With rVV10, we obtain for Li2ReBr5Cl (No. 1) (remark: not the ground state) a cell volume per atom of 25 A^3/atom.
Calculations on Mg2Pb3 (No. 166) with HSE06 yield a cell volume per atom of 28 A^3/atom.
With rev-vdW-DF2, we obtain for PtNi2Si4 (No. 166) (under 3 GPa pressure) a cell volume per atom of 14 A^3/atom.
Calculations on rhombohedral boron nitride (-1.5% [11-20] uniaxial strain) with r2SCAN+rVV10 yield a cell volume per atom of 9 A^3/atom. In the lab, unstrained BN (F-43m) shows a volume of 5.91 Å³/atom (diffraction).